Computed values

In the lab, Li3N (P6/mmm) shows a formation enthalpy of -164.6 kJ/mol (298 K). When Li3N (P6/mmm) is calculated with BEEF-vdW, with its ensemble's spread, the ΔE<sub>f</sub> is -0.39 eV/atom.
Experimentally, TiCoSb (F-43m) has a = 5.883 Å (C1b half-Heusler, X-ray powder diffraction). When half-Heusler TiCoSb (F-43m) is calculated with r2SCANh, the a-axis lattice constant is 5.828 angstrom.
When Ag2WO4 (Fd-3m) is measured, the band gap is 3.21 eV (powder, diffuse reflectance). When gamma-Ag<sub>2</sub>WO<sub>4</sub> (Fd-3m) (with r2SCAN cell and atomic positions) is calculated with CAM-B3LYP, the computed direct band gap is 6.48 eV.
Experimentally, AlAs (F-43m) has an electronic permittivity of 8.16 (zincblende). We ran DFT (r2SCAN) on AlAs and found that its high-frequency dielectric constant is 8.11.
When Nb<sub>2</sub>C (Pnma) is calculated with RPBE, the a-axis lattice constant is 11.012 angstrom, the b is 3.115 angstrom and the length of lattice vector c is 5.012 angstrom.
When Fe2TiO4 (ulvospinel, Fd-3m) is measured, the formation enthalpy is -1488.5 kJ/mol (298 K). When Fe<sub>2</sub>TiO<sub>4</sub> (Imma) is calculated with RPBE, the ΔE<sub>f</sub> is -1.69 eV/atom.
Measurements on TlBiS2 (R-3m) find a = 4.104, c = 21.872 Å (295 K, diffraction). When TlBiS2 (R-3m) is calculated with r2SCAN0, the a-axis lattice constant is 4.103 angstrom and the length of lattice vector c is 22.339 angstrom.
Experiment gives AlN (F-43m) a smallest direct gap of 5.93 eV (film, spectroscopic ellipsometry). We ran vdW-DF2 on zincblende AlN and found that its computed direct band gap is 4.11 eV.
We ran HSE06, corrected for spin-orbit coupling on tellurantimony (Sb<sub>2</sub>Te<sub>3</sub>) and found that its computed direct band gap is 0.35 eV.
Experiment gives RbPb2Br5 (I4/mcm) an optical gap of 3.47 eV (polarized optical absorption edge). When RbPb<sub>2</sub>Br<sub>5</sub> (I4/mcm) (structure relaxed with r2SCAN+rVV10) is calculated with G0W0 from r2SCAN, the computed E<sub>g</sub> is 4.77 eV.
In experiments on HgSe (F-43m), the C44 is 22 GPa (single crystal, 298 K). We ran PBE0 on zinc-blende HgSe (F-43m) and found that its single-crystal elastic constant C33 is 63.2 GPa, its single-crystal elastic constant C44 is 24.4 GPa and its single-crystal elastic constant C66 is 24.4 GPa.
As measured, RbTbSe2 (R-3m) has a volume of 30.37 Å³/atom (153 K, diffraction). We ran DFT (r2SCAN) on RbTbSe<sub>2</sub> (R-3m) and found that its V/N is 30.9 Å3/atom.
When CdO (Fm-3m) is measured, the Debye temperature is 415 K (cubic). We ran DFT (LDA) on rocksalt CdO and found that its longitudinal sound velocity is 5.21 km/s, its transverse acoustic velocity is 2.46 km/s and its Debye temperature θ<sub>D</sub> is 356 K.
Measurements on ZrSiS (P4/nmm) find a volume of 16.86 Å³/atom (diffraction). When ZrSiS (P4/nmm) is calculated with vdW-DF3-opt2, the V/N is 16.9 Å3/atom.
When LiSrAl<sub>3</sub>N<sub>4</sub> (P-1) (with r2SCAN cell and atomic positions) is calculated with evGW0, the computed direct band gap is 5.30 eV.
Measurements on CsVO3 (Pbcm) find a volume of 19.11 Å³/atom (diffraction). We ran DFT (r2SCAN) on CsVO<sub>3</sub> (Pbcm) and found that its V/N is 19.4 Å3/atom.
Experimentally, SrAl2O4 (P21) has a volume of 13.71 Å³/atom (diffraction). We ran AM05 on SrAl2O4 (P21) and found that its V/N is 13.8 Å3/atom.
When Y (P63/mmc) is measured, the longitudinal speed of sound is 4.3 km/s, the transverse speed of sound is 2420 m/s (α) and the Debye temperature is 258 K (α, from elastic constants, value at 0 K). When hcp Y (P6<sub>3</sub>/mmc) is calculated with rVV10, the longitudinal sound velocity is 4.20 km/s, the transverse acoustic velocity is 2.46 km/s and the Debye temperature θ<sub>D</sub> is 254 K.
We ran DFT (r2SCAN) on Cs<sub>5</sub>P<sub>5</sub>Se<sub>12</sub> (P-4) and found that its ΔE<sub>f</sub> is -0.75 eV/atom.
In the lab, SrTa2O6 (Pnma) shows a band gap of 4.4 eV (powder, diffuse-reflection absorption spectroscopy). When SrTa2O6 (Pnma) is calculated with DFT (LDA), the computed E<sub>g</sub> is 3.41 eV.
When double perovskite Cs2NaFeCl6 (Fm-3m) is calculated with PBE+U, the ΔE<sub>f</sub> is -1.74 eV/atom.
When SrPbO3 (Pnma) is measured, the volume is 14.54 Å³/atom (diffraction). When orthorhombic perovskite SrPbO<sub>3</sub> is calculated with optB86b-vdW, the V/N is 15.0 Å3/atom.
When RuO<sub>2</sub> (P4<sub>2</sub>/mnm) is calculated with LAK, the spin magnetic moment μ<sub>S</sub> on the ruthenium atom is 0.96 μ_B.
Experimentally, CsPbBr3 (Pnma) has a Young's modulus of 15.8 GPa. When orthorhombic CsPbBr<sub>3</sub> is calculated with RPBE, the shear modulus (isotropic average) is 6.30 GPa, the isotropic modulus of elasticity E is 16.5 GPa, the isotropic Poisson's ratio is 0.308, the single-crystal elastic constant C11 is 22.3 GPa, the single-crystal elastic constant C12 is 8.3 GPa and the single-crystal elastic constant C13 is 12.8 GPa.